Task: estimate the PET-MAD-S 1.6+D3(BJ) (machine-learned potential) result for HgZn3S3Te (No. 160) (uniaxial [1-100] strain of -1.6%) (remark: without LO-TO splitting).
Answer: highest zone-center phonon 328 cm⁻¹

Q: What does PBEsol give for rhombohedral KNbO3 (R3m) (+1% biaxial strain in the (0001) plane) (remark: without LO-TO splitting)?
A: The highest zone-center phonon is 561 cm⁻¹.
In the lab, unstrained KNbO3 (R3m) shows a highest zone-centre phonon of 600 cm⁻¹ (A1(TO) frequency).

Q: What does HISS give for stannite-type copper zinc germanium sulfide (uniaxial [001] strain of +2.4%) (remark: without LO-TO splitting)?
A: The highest zone-center phonon is 406 cm⁻¹.

Task: estimate the SevenNet-0 (machine-learned potential) result for Nb4Ni4SiGe3 (I4mm) (+1.5% uniaxial strain along [110], other dimensions held) (remark: without LO-TO splitting).
Answer: highest zone-center phonon 357 cm⁻¹

Q: What does HSE06 give for SnGeSi (No. 164) (remark: without LO-TO splitting)?
A: The highest zone-center phonon is 433 cm⁻¹.

Task: estimate the PBEsol result for AgInSnSe4 (No. 82) (remark: without LO-TO splitting).
Answer: highest zone-center phonon 231 cm⁻¹

Task: estimate the PBEsol result for Ti2FeIr2PdAl2 (No. 115) (ε_biax = +2% in the (001) plane, all other strains zero) (remark: without LO-TO splitting).
Answer: highest zone-center phonon 328 cm⁻¹

Task: estimate the PET-OMAD-S (machine-learned potential) result for CuGePS (R3m) (+1.12% shear strain between [1-100] and [11-20]) (remark: without LO-TO splitting).
Answer: highest zone-center phonon 398 cm⁻¹